First-principles data

Within PBE, normal spinel MgGa2O4 (external pressure of 6 GPa) is found to have a volume of 10.6 Å³/atom.
monoclinic K2Nb4V2O13 (C2/m) was studied in PBE+U, where its volume equals 14.6 Å³/atom.
Within PBE, Na5CoSO2 (P4/mmm) (-1.5% biaxial strain in the (001) plane, other dimensions held) (remark: without LO-TO splitting) is found to have a highest zone-center phonon frequency of 733 cm-1.
cubic perovskite BaMoO3 (external pressure of 6 GPa) was studied in PBEsol, where its lowest optical phonon at the zone centre (negative if imaginary) equals 147.9 cm⁻¹.
wurtzite SiGe ([11-20] axis strained uniaxially by -3%) was studied in GFN1-xTB (tight binding), where its lowest optical phonon at the zone centre (negative if imaginary) equals 60.55 cm⁻¹.
Within PBE+U, K2NiAs2O7 (P21212) is found to have a lattice constant a of 8.247 Å, a lattice constant b of 8.509 Å and a lattice constant c of 5.830 Å.
YHfCoNi (Pmc21) (+2.4% uniaxial strain along [100], other dimensions held) was studied in PBE, where its density of states within about 0.2 eV of the Fermi level equals 0.778 states/eV per atom, its energy relative to the unstrained cell equals 3.784 meV/atom and its uniaxial stress, positive in tension equals 3.331 GPa.
Within r2SCAN, rhombohedral MgHgS2 (R3m) is found to have a hole mass (harmonic mean over directions) of 0.353 m_e.
Within GW (G₀W₀@PBE), zinc-blende AlP (F-43m) ((001)-plane biaxial strain: +1%) is found to have a calculated smallest direct gap of 4.047 eV. In the lab, unstrained AlP (zincblende, F-43m) shows a smallest direct gap of 3.63 eV (4 K, optical).
tetragonal Hf2N (P4_2/mnm) (external pressure of 4 GPa) was studied in PBEsol, where its density of states within about 0.2 eV of the Fermi level equals 0.418 states/eV per atom.
Within PBEsol, orthorhombic Ti2SiGe (Pmmm) is found to have a density of states within about 0.2 eV of the Fermi level of 0.592 states/eV per atom.
monoclinic In2AlAs3 (Cm) (Cm ordering) was studied in PBEsol (remark: doubtful: it includes the strain energy of another functional's geometry), where its formation energy equals -0.26 eV/atom.
Cu5FeSe6 (P3m1) was studied in PBEsol, where its lattice constant a equals 3.838 Å, its lattice constant c equals 17.60 Å, its density equals 6.270 g/cm³, its mean distance to the nearest neighbour equals 2.346 Å, its shortest distance from Se to its first shell of neighbours equals 2.317 Å and its longest distance from Se to its first shell of neighbours equals 2.447 Å.
Bi2FeAlO6 (R3) (+3% uniaxial strain along [0001]) was studied in PBE, where its lattice constant a equals 5.525 Å, its lattice constant c equals 14.27 Å, its density equals 7.879 g/cm³, its mean distance to the nearest neighbour equals 1.997 Å, its shortest distance from Fe to its first shell of neighbours equals 1.948 Å and its longest distance from Fe to its first shell of neighbours equals 2.249 Å.
Within RPBE, CaCoNiAs2 (I-4m2) (+2% biaxial strain in the (110) plane) is found to have a density of states within about 0.2 eV of the Fermi level of 0.719 states/eV per atom, a spin polarisation near the Fermi level of -28.85 % and a largest spin moment on one atom of 0.718 μB.
Within rigid-ion Morse (force field), orthorhombic SnGe2SiO8 (Imm2) ((100)-plane biaxial strain: +3%) is found to have a volume of 10.1 Å³/atom.
K2ClI (P4/mmm) (at 1 GPa) was studied in HSE06@PBE, where its calculated band gap equals 4.31 eV.
Within LDA, tetragonal WTiO4 (I-4m2) is found to have a density of states within about 0.2 eV of the Fermi level of 0.289 states/eV per atom.
Within r2SCAN, monoclinic Hf2ZrC3 (P2/m) is found to have a lattice constant a of 5.708 Å, a lattice constant b of 3.295 Å, a lattice constant c of 8.072 Å, a density of 10.59 g/cm³, a mean distance to the nearest neighbour of 2.325 Å and a β of the conventional cell of 90.02 °.
monoclinic SnOSe (Cm) was studied in PBEsol, where its mean distance from the O site to its 3 nearest neighbours equals 2.164 Å.
perovskite KMgF3 was studied in LDA, where its shear modulus (Hill average) equals 55.44 GPa, its Young's modulus (Hill average) equals 138.2 GPa, its elastic constant C11 equals 179.3 GPa, its elastic constant C12 equals 46.92 GPa and its elastic constant C44 equals 49.23 GPa. In experiments on it, the shear modulus is 48.8 GPa, the C11 is 138 GPa, the C12 is 44.1 GPa (298 K, ultrasonic pulse superposition) and the C44 is 50 GPa (298 K, ultrasonic pulse superposition).
monoclinic NbS2Cl2 (C2/m) ([001] axis strained uniaxially by -2.4%) was studied in PBE+D3(BJ) (remark: doubtful), where its hole mass (harmonic mean over directions) equals 2.058 m_e.
Within r2SCAN, monoclinic SnSi3CGe3 (Pm) ((001)-plane biaxial strain: +2%) is found to have a longest distance from Sn to its first shell of neighbours of 2.263 Å and a strain normal to the (001) plane of -0.842 %.
monoclinic Y6InAlN8 (C2/m) ([100] axis strained uniaxially by +0.75%) was studied in PET-OMAD-S (machine-learned potential), where its volume equals 13.3 Å³/atom.